wurtzite InN in #186, under biaxial strain of +3% in the (0001) plane
functional: HSEsol
remark: doubtful: the step to a band edge, which was taken from another method's bands, may not hold here
calculated min. direct gap: 0.435 eV
experiment: unstrained InN (wurtzite, P63mc): band gap = 0.69 eV (0 K)

rock salt CaO, pressure: 4 GPa
functional: HSE06@PBE
calculated min. direct gap: 6.016 eV
experiment: CaO (NaCl structure, Fm-3m) at ambient pressure: smallest direct gap = 6.88 eV (2 K, at X)

Sn2SSe in Pmm2
functional: MS2
calculated E_gap: 0.00 eV

RbNbSe3 in #38
functional: DFT (PBEsol)
compression modulus: 33 GPa

TaWSe2S2, two-dimensional (2D) nanosheet
functional: PET-OMat-S (machine-learned potential)
heat of formation: -0.82 eV per atom

Mo2SSeTe2 in Cm
functional: SevenNet-0 (machine-learned potential)
remark: doubtful: it includes the strain energy of another functional's geometry
heat of formation: -0.55 eV per atom

AuAg2Sn in P-6m2
functional: PBEsol+D3(BJ)
remark: doubtful
mean density of states in a window of roughly ±0.2 eV centred on EF: 0.307 states/eV per atom
Fermi-surface average of vF: 10.52 10⁵ m/s

CdCrF4 in #140, strained +4.5% in shear between [110] and [001]
functional: DFT (PBE)
largest single-site spin moment (m_max): 3.650 μB
strain-induced change in total energy: 2.578 meV atom⁻¹
stress in shear: 1.364 GPa

Al3GaAs4 in P-43m, -0.75% biaxial strain in the (111) plane
functional: GW (G0W0@PBEsol)
calculated min. direct gap: 1.792 eV
experiment: unstrained Ga0.25Al0.75As (alloy, F-43m): smallest direct gap = 2.42 eV (300 K, Schottky barrier photoresponse)

ordered W0.8Mo0.2 in #12, under biaxial strain of +0.8% in the (100) plane
functional: DFT (PBEsol)
mean density of states in a window of roughly ±0.2 eV centred on EF: 0.496 states/eV per atom
strain-induced change in total energy: 3.230 meV atom⁻¹
average in-plane stress (tensile positive): 4.256 GPa

ordered Sn0.0625Ge0.1875Si0.75 in #8, under biaxial strain of +2.4% in the (100) plane
functional: DFT (PBEsol)
average volume per atom: 22.0 Å^3/atom

La2Ni2I in P-6m2, -1.5% biaxial strain in the (11-20) plane
functional: DFT (PBEsol)
unit cell dimension a: 4.035 Å
c-axis length: 8.576 Å
density: 7.052 g/cm³
average nearest-neighbour interatomic distance: 2.789 Å
minimum first-shell coordination distance d_min of I: 3.406 Å
longest I bond length in the first coordination shell: 3.407 Å
experiment: unstrained La2Ni2I (P-6m2): a = 4.139, c = 8.814 Å (296 K, X-ray diffraction)

CaSnH4 in P-6m2
functional: DFT (PBEsol)
remark: doubtful: it includes the strain energy of another functional's geometry
heat of formation: -0.13 eV per atom

ordered SrHf0.5Zr0.5O3 in #25
functional: MACE-MPA-0 (machine-learned potential)
lowest optical-branch frequency at the BZ center (negative for an imaginary mode): 44.54 cm⁻¹

Sb2Se2Te, sheet, +1.5% uniaxial strain in its plane, at right angles to a shortest lattice vector
functional: HSE06@PBE
calculated E_gap: 1.14 eV

zinc blende HfN
functional: DFT (PBEsol)
heat of formation: -1.62 eV per atom
experiment: HfN (B1, Fm-3m): formation enthalpy = -88.2 kcal/mol, or -1.91 eV/atom (298 K)

ordered Sr0.5Ca0.5TaO3 in #44
functional: DFT (r2SCAN)
mean density of states in a window of roughly ±0.2 eV centred on EF: 0.272 states/eV per atom

ordered W0.5Mo0.5SSe in #156, under biaxial strain of +3% in the (0001) plane
functional: PBE+D3(BJ)
average volume per atom: 19.5 Å^3/atom

HfSn2Te3S2Se, two-dimensional (2D) nanosheet, in-plane εxx = εyy = +0.5%
functional: DFT (PBE)
mean density of states in a window of roughly ±0.2 eV centred on EF: 0.227 states/eV per atom
strain-induced change in total energy: 0.475 meV atom⁻¹
mean in-plane 2D stress (positive = tensile): 0.318 N/m

BAlP2 in #160
functional: DFT (PBEsol)
average electron effective mass: 0.32 m_0

ordered GaP0.5As0.5 in #160
functional: GFN1-xTB (tight binding)
single-crystal elastic constant C44: 29.95 GPa
isotropic Poisson ratio (VRH): 0.273
empirical-model Hv: 5.070 GPa
longitudinal sound velocity vl (polycrystalline): 4.948 km s⁻¹
polycrystalline transverse sound velocity: 2.765 km s⁻¹
θD from the mean sound velocity: 321.4 K

W2PtS6 in P3m1
functional: PBE+D3(BJ)
average volume per atom: 17.8 Å^3/atom

ordered Hf0.5Ti0.5C in #187
functional: DFT (PBEsol)
remark: without LO-TO splitting
highest Γ-point phonon frequency: 690 cm⁻¹

β-InSe in #194, under biaxial strain of -1.5% in the (0001) plane
functional: PBE+D3(BJ)
lowest optical-branch frequency at the BZ center (negative for an imaginary mode): 15.66 cm⁻¹

Sc2Ga2SbN5 in #119
functional: DFT (PBEsol)
density: 5.069 g/cm³
average nearest-neighbour interatomic distance: 2.053 Å
unit cell dimension a: 3.343 Å
c-axis length: 24.68 Å
average of the 4 shortest interatomic distances from the Sb site: 2.282 Å

Nb3HfO8 in Immm
functional: MACE-MPA-0 (machine-learned potential)
average volume per atom: 12.4 Å^3/atom

thiospinel ZnCo2S4, under biaxial strain of -1.2% in the (110) plane
functional: PET-OMAD-S (machine-learned potential)
average volume per atom: 15.0 Å^3/atom

ordered Mo0.75W0.25SSe, two-dimensional (2D) nanosheet
functional: hybrid DFT (HSE06)
calculated E_gap: 2.22 eV

LaIr3Ge2 in #191, uniaxial strain ∥ [1-100]: -1.5%
functional: DFT (PBEsol)
remark: without LO-TO splitting
highest Γ-point phonon frequency: 273 cm⁻¹

Ca2AlTaO6 in #87, uniaxial strain ∥ [100]: -2%
functional: HSE06@PBE
calculated E_gap: 5.94 eV

Fe2Co3Pd3 in #69
functional: DFT (PBEsol)
density: 10.17 g/cm³
average nearest-neighbour interatomic distance: 2.591 Å
unit cell dimension a: 7.304 Å
cell parameter along the b axis: 7.355 Å
c-axis length: 7.388 Å
average of the 12 shortest interatomic distances from the Pd site: 2.598 Å

AgAlTe2 in #38, pressure: 2 GPa
functional: PBE+D3(BJ)
average volume per atom: 24.8 Å^3/atom
experiment: AgAlTe2 (I-42d) at ambient pressure: volume = 29.31 Å³/atom (diffraction)